Task: estimate the DFT-PBEsol result for ordered Ge₀.₇₅Si₀.₂₅ in P3m1, no. 156.
Answer: a-axis length 3.959 Å and lattice parameter c 6.530 Å

Task: estimate the DFT-PBEsol result for a two-dimensional crystal of ordered In₀.₅Ga₀.₅Se.
Answer: a-axis length 3.865 Å and vertical distance between the top and bottom atoms 5.085 Å

Q: What does DFT-PBE give for wurtz-stannite SnCdLi₂S₄?
A: The a-axis length is 8.054 Å, the b-axis length is 7.048 Å and the lattice parameter c is 6.592 Å.
In the lab, it shows a = 7.955, b = 6.968, c = 6.489 Å (296 K, diffraction, on the paper's own axes).

Q: What does DFT-PBE give for C substituting for N in w-BN in P63mc (1 in 18)?
A: The a-axis length is 2.560 Å, the lattice parameter c is 4.240 Å, the ⟨d⟩ from the doped site to its 4 NNs is 1.585 Å and the lattice volume change on a per-atom basis is 0.802 %.

Task: estimate the DFT-PBEsol result for lead substituting for germanium (PbGe) (next to 4 Pd and 5 Pt) in PtPdGe in Cm, no. 8 (1 out of 9).
Answer: a-axis length 6.791 Å, b-axis length 11.72 Å, lattice parameter c 3.478 Å, ⟨d⟩ from the doped site to its 9 NNs 2.699 Å and lattice volume change on a per-atom basis 2.772 %

Task: estimate the DFT-PBE result for α-quartz SiO₂.
Answer: a-axis length 5.028 Å and lattice parameter c 5.518 Å
Measurements on SiO2 (P3221) find a = 4.91, c = 5.371 Å (α-quartz, polycrystal, natural mineral in ore, XRD Rietveld refinement).

Q: What does PBE+D3(BJ) give for SnTiZr₂N₄Cl₄ in Fmm2, no. 42?
A: The a-axis length is 6.982 Å, the b-axis length is 8.099 Å, the lattice parameter c is 16.11 Å, the density is 3.987 g/cc, the average nearest-neighbor distance ⟨dNN⟩ is 2.201 Å and the mean interlayer distance is 8.055 Å.

Task: estimate the DFT-PBEsol result for platinum substituting for nickel (PtNi) (next to 4 Ga and 8 Ni) in GaNi₆Si in P4/mmm, no. 123 (1 out of 24).
Answer: a-axis length 3.516 Å, lattice parameter c 7.031 Å, ⟨d⟩ from the doped site to its 12 NNs 2.562 Å and lattice volume change on a per-atom basis 1.706 %

Q: What does DFT-PBEsol give for Mg substituting for Ag in Rb2AgSb in Cmcm (12.5% Mg)?
A: The a-axis length is 10.92 Å, the b-axis length is 8.485 Å, the lattice parameter c is 6.385 Å, the ⟨d⟩ from the doped site to its 2 NNs is 2.751 Å and the lattice volume change on a per-atom basis is 1.051 %.

Q: What does DFT-PBE give for Al₂GaPAs₂ in I4̄m2, no. 119?
A: The a-axis length is 4.008 Å and the lattice parameter c is 16.93 Å.

Task: estimate the DFT-PBEsol result for silver substituting for copper (AgCu) in chalcopyrite GaCuSe₂ (1 out of 8).
Answer: a-axis length 5.616 Å, lattice parameter c 11.10 Å, ⟨d⟩ from the doped site to its 4 NNs 2.553 Å and lattice volume change on a per-atom basis 1.634 %

Task: estimate the DFT (r2SCAN) result for Al₂In₃Sc₂N₇ in R3m, no. 160.
Answer: a-axis length 3.155 Å and lattice parameter c 53.98 Å

Q: What does DFT-PBE give for NbHfCN in R3m, no. 160?
A: The a-axis length is 3.195 Å, the lattice parameter c is 15.76 Å, the density is 10.64 g/cc, the average nearest-neighbor distance ⟨dNN⟩ is 2.249 Å and the shortest interatomic distance is 2.225 Å.

Task: estimate the DFT (r2SCAN) result for GaAl6As5Sb2 in Cm.
Answer: a-axis length 7.127 Å, b-axis length 4.115 Å and lattice parameter c 23.69 Å

Q: What does DFT-PBEsol give for phosphorus substituting for sulfur (PS) in sulvanite NbCu₃S₄ in P4̄3m, no. 215 (with 12.5% phosphorus)?
A: The a-axis length is 5.414 Å, the ⟨d⟩ from the doped site to its 4 NNs is 2.327 Å and the lattice volume change on a per-atom basis is 0.058 %.

Task: estimate the DFT-PBEsol result for As substituting for O (next to 1 Nb and 2 W) in Nb2WMoO8 in Pmmm (6.25% As).
Answer: a-axis length 2.871 Å, b-axis length 6.839 Å, lattice parameter c 7.301 Å, ⟨d⟩ from the doped site to its 3 NNs 2.298 Å and lattice volume change on a per-atom basis 5.731 %

Q: What does DFT (r2SCAN) give for ordered Mg₀.₂Cd₀.₈Se₀.₆Te₀.₄ in Cm, no. 8?
A: The a-axis length is 14.70 Å, the b-axis length is 4.444 Å and the lattice parameter c is 10.87 Å.

Task: estimate the PBE+D3(BJ) result for HfSSe in P3m1, no. 156.
Answer: a-axis length 3.656 Å and lattice parameter c 5.928 Å

Q: What does DFT-PBE give for aluminum substituting for zinc (AlZn) in ordered Mg₀.₇₅Zn₀.₂₅O in P4/mmm, no. 123 (1 out of 4)?
A: The a-axis length is 3.034 Å, the lattice parameter c is 8.528 Å, the ⟨d⟩ from the doped site to its 6 NNs is 1.975 Å and the lattice volume change on a per-atom basis is 0.703 %.

Task: estimate the DFT-PBE result for ordered Ga₀.₄Al₀.₆Sb₀.₈As₀.₂ in R3m, no. 160.
Answer: a-axis length 4.335 Å, lattice parameter c 53.02 Å, density 4.517 g/cc, average nearest-neighbor distance ⟨dNN⟩ 2.627 Å and shortest interatomic distance 2.495 Å

Q: What does DFT-PBE give for Se substituting for Br (site 2 of 2) in Li3Cl2Br in P3m1 (1 in 8)?
A: The a-axis length is 3.999 Å, the lattice parameter c is 19.57 Å, the ⟨d⟩ from the doped site to its 4 NNs is 2.572 Å and the lattice volume change on a per-atom basis is -0.045 %.

Q: What does DFT (r2SCAN) give for N substituting for O in Cu2O in Pn-3m (12.5% N)?
A: The a-axis length is 4.251 Å, the ⟨d⟩ from the doped site to its 4 NNs is 1.804 Å and the lattice volume change on a per-atom basis is -0.409 %.

Task: estimate the DFT-PBEsol result for zinc substituting for aluminum (ZnAl) in AlAgLi₂ in F4̄3m, no. 216 (1 out of 8).
Answer: a-axis length 6.222 Å, ⟨d⟩ from the doped site to its 8 NNs 2.681 Å and lattice volume change on a per-atom basis -0.147 %

Q: What does DFT-PBEsol give for GaCu₂Sr in R3̄m, no. 166?
A: The a-axis length is 4.239 Å, the lattice parameter c is 15.80 Å, the density is 5.764 g/cc, the average nearest-neighbor distance ⟨dNN⟩ is 2.602 Å and the shortest interatomic distance is 2.473 Å.
Measurements on GaCu2Sr (R-3m) find a = 4.271, c = 15.925 Å (diffraction).